DFT results

Ga5AlP4Sb2 (Pmm2), N substituting for P (next to 4 Ga), 1 in 8 | r2SCAN | lattice parameter a: 3.959 angstrom | lattice parameter b: 11.90 angstrom | lattice parameter c: 5.592 angstrom | mean distance between the dopant and its 4 nearest neighbours: 2.042 angstrom | relative variation of the volume per atom: -4.110 %
ilmenite zinc metastannate, point defect Co_Zn, Co doping level: 25% | HSE06 | lattice parameter a: 5.293 angstrom | lattice parameter c: 14.11 angstrom | mean distance between the dopant and its 6 nearest neighbours: 2.157 angstrom | relative variation of the volume per atom: -0.085 %
ZrTe2 (zirconium ditelluride) (#186) | r2SCAN+D3(BJ) | lattice parameter a: 3.984 angstrom | lattice parameter c: 13.74 angstrom
Mg2Cd4S3Se3 (#156) | HSE06 | lattice parameter a: 4.214 angstrom | lattice parameter c: 20.52 angstrom
InGa2AlP4 (#156), point defect Sn_In, site fraction 1/4 | r2SCAN | lattice parameter a: 3.938 angstrom | lattice parameter c: 12.95 angstrom | mean distance between the dopant and its 4 nearest neighbours: 2.531 angstrom | relative variation of the volume per atom: 0.414 %
Nb3CrFe8 (#8), point defect Co_Fe (site 1 of 4), site fraction 1/24 | PBEsol (remark: doubtful) | lattice parameter a: 8.121 angstrom | lattice parameter b: 4.689 angstrom | lattice parameter c: 8.129 angstrom | mean distance between the dopant and its 6 nearest neighbours: 2.339 angstrom | relative variation of the volume per atom: 0.142 %
InGaS2Se (#36) | HSE06+D3 | lattice parameter a: 3.847 angstrom | lattice parameter b: 19.87 angstrom | lattice parameter c: 6.209 angstrom | D_calc: 4.586 g/cm^3 | average nearest-neighbor distance ⟨d_NN⟩: 2.351 angstrom | mean layer spacing: 9.934 angstrom
BaIrNiZn (R3m), Ga substituting for Zn, 1 in 8 | r2SCAN | lattice parameter a: 4.278 angstrom | lattice parameter c: 16.58 angstrom | mean distance between the dopant and its 6 nearest neighbours: 2.532 angstrom | relative variation of the volume per atom: 0.332 %
Ti2Ir3Rh3 (#187), point defect Ta_Ti (site 2 of 2), site fraction 1/6 | r2SCAN | lattice parameter a: 5.480 angstrom | lattice parameter c: 4.382 angstrom | mean distance between the dopant and its 12 nearest neighbours: 2.732 angstrom | relative variation of the volume per atom: 0.601 %
Sc3AsTe3 (#11) | r2SCAN | lattice parameter a: 8.200 angstrom | lattice parameter b: 4.037 angstrom | lattice parameter c: 11.45 angstrom | D_calc: 5.190 g/cm^3 | average nearest-neighbor distance ⟨d_NN⟩: 2.821 angstrom | lattice angle β of the conventional cell: 90.04 degrees
SnGe4S4Se (#8) | r2SCAN+rVV10 | lattice parameter a: 6.624 angstrom | lattice parameter b: 3.825 angstrom | lattice parameter c: 17.33 angstrom
chalcopyrite copper gallium sulfide, point defect I_S, site fraction 1/16 | r2SCAN | lattice parameter a: 5.372 angstrom | lattice parameter c: 10.71 angstrom | mean distance between the dopant and its 4 nearest neighbours: 2.762 angstrom | relative variation of the volume per atom: 3.948 %
ZnN6 (#1), point defect Ni_Zn, site fraction 1/4 | r2SCAN | lattice parameter a: 5.876 angstrom | lattice parameter b: 5.915 angstrom | lattice parameter c: 7.177 angstrom | relative variation of the volume per atom: -4.573 %
Hf2Ir2Co2InGa (#115), point defect Tl_In, site fraction 1/4 | r2SCAN | lattice parameter a: 4.444 angstrom | lattice parameter c: 6.326 angstrom | mean distance between the dopant and its 8 nearest neighbours: 2.789 angstrom | relative variation of the volume per atom: 0.353 %
YPt2Ge (#62), point defect Si_Ge, site fraction 1/8 | r2SCAN | lattice parameter a: 7.354 angstrom | lattice parameter b: 7.033 angstrom | lattice parameter c: 5.609 angstrom | mean distance between the dopant and its 9 nearest neighbours: 2.679 angstrom | relative variation of the volume per atom: -0.506 %
Sr8AuAs5 (I-4), La substituting for Sr (site 2 of 2), 1 in 16 | r2SCAN | lattice parameter a: 9.484 angstrom | lattice parameter c: 9.479 angstrom | mean distance between the dopant and its 10 nearest neighbours: 3.419 angstrom | relative variation of the volume per atom: -0.351 %
Sc4GeN3 (#194), point defect Sn_Ge, Sn doping level: 25% | r2SCAN | lattice parameter a: 3.219 angstrom | lattice parameter c: 24.10 angstrom | mean distance between the dopant and its 12 nearest neighbours: 3.148 angstrom | relative variation of the volume per atom: 1.400 %
skippenite (Bi2Se2Te) (#166), point defect Cd_Bi, site fraction 1/14 | r2SCAN+D3(BJ) | lattice parameter a: 4.220 angstrom | lattice parameter c: 29.62 angstrom | mean distance between the dopant and its 6 nearest neighbours: 3.003 angstrom | relative variation of the volume per atom: -1.831 %
Hf5IrGa2 (Fmmm), Zr substituting for Hf (6-fold site), 1 in 20 | r2SCAN | lattice parameter a: 9.735 angstrom | lattice parameter b: 9.752 angstrom | lattice parameter c: 12.98 angstrom | mean distance between the dopant and its 6 nearest neighbours: 2.878 angstrom | relative variation of the volume per atom: 0.199 %
Zr7C3N4 (#12), point defect S_N (site 1 of 2), site fraction 1/12 | r2SCAN | lattice parameter a: 5.728 angstrom | lattice parameter b: 3.306 angstrom | lattice parameter c: 18.99 angstrom | mean distance between the dopant and its 6 nearest neighbours: 2.525 angstrom | relative variation of the volume per atom: 2.184 %
La3PtCu (C2/m) | r2SCAN | lattice parameter a: 20.44 angstrom | lattice parameter b: 4.076 angstrom | lattice parameter c: 6.885 angstrom | D_calc: 7.933 g/cm^3 | average nearest-neighbor distance ⟨d_NN⟩: 2.873 angstrom | lattice angle β of the conventional cell: 99.65 degrees
CdC2O4 (P21/c), Ge substituting for C, 1 in 8 | HSE06 | lattice parameter a: 6.105 angstrom | lattice parameter b: 5.454 angstrom | lattice parameter c: 6.656 angstrom | mean distance between the dopant and its 2 nearest neighbours: 1.709 angstrom | relative variation of the volume per atom: 6.209 %
Sc7InN8 (Pmmm) | r2SCAN | lattice parameter a: 3.199 angstrom | lattice parameter b: 4.520 angstrom | lattice parameter c: 12.77 angstrom
Ti4Co3 (#176) | r2SCAN | lattice parameter a: 7.236 angstrom | lattice parameter c: 4.194 angstrom | D_calc: 6.432 g/cm^3 | average nearest-neighbor distance ⟨d_NN⟩: 2.366 angstrom | shortest interatomic distance: 2.328 angstrom
CeFe4B4 (#86), point defect Os_Fe, Os doping level: 12.5% | r2SCAN | lattice parameter a: 7.047 angstrom | lattice parameter c: 3.813 angstrom | mean distance between the dopant and its 4 nearest neighbours: 2.106 angstrom | relative variation of the volume per atom: 3.313 %
ZrTiTe4 (P2/m) | r2SCAN+D3(BJ) | lattice parameter a: 6.622 angstrom | lattice parameter b: 3.883 angstrom | lattice parameter c: 6.739 angstrom | D_calc: 6.223 g/cm^3 | average nearest-neighbor distance ⟨d_NN⟩: 2.806 angstrom | avg. distance from Zr to its 6 NNs: 2.879 angstrom [expt.: c = 6.55 Å (X-ray diffraction, on the paper's own axes)]
TaNi6Ga (#187) | r2SCAN | lattice parameter a: 5.081 angstrom | lattice parameter c: 4.128 angstrom
ordered CdS0.5Se0.5 (#156) | r2SCAN | lattice parameter a: 4.253 angstrom | lattice parameter c: 6.937 angstrom | D_calc: 5.134 g/cm^3 | average nearest-neighbor distance ⟨d_NN⟩: 2.577 angstrom | shortest interatomic distance: 2.550 angstrom
Sr2Cu3O5 (#65), point defect Ag_Sr, site fraction 1/8 | r2SCAN | lattice parameter a: 3.889 angstrom | lattice parameter b: 19.25 angstrom | lattice parameter c: 3.486 angstrom | mean distance between the dopant and its 8 nearest neighbours: 2.679 angstrom | relative variation of the volume per atom: -0.760 %
In7P2As2Sb3 (Cm), Bi substituting for As (site 2 of 2), 1 in 6 | r2SCAN | lattice parameter a: 7.683 angstrom | lattice parameter b: 4.432 angstrom | lattice parameter c: 25.56 angstrom | mean distance between the dopant and its 4 nearest neighbours: 2.867 angstrom | relative variation of the volume per atom: 1.369 %
FePd4Pt4 (C2/m) | PBEsol | lattice parameter a: 8.665 angstrom | lattice parameter b: 3.880 angstrom | lattice parameter c: 8.174 angstrom | D_calc: 16.06 g/cm^3 | average nearest-neighbor distance ⟨d_NN⟩: 2.687 angstrom | lattice angle β of the conventional cell: 108.3 degrees
alpha-zinc orthovanadate, point defect Co_Zn (site 1 of 2), site fraction 1/6 | HSE06 | lattice parameter a: 6.072 angstrom | lattice parameter b: 11.53 angstrom | lattice parameter c: 8.292 angstrom | mean distance between the dopant and its 6 nearest neighbours: 2.107 angstrom | relative variation of the volume per atom: -0.193 %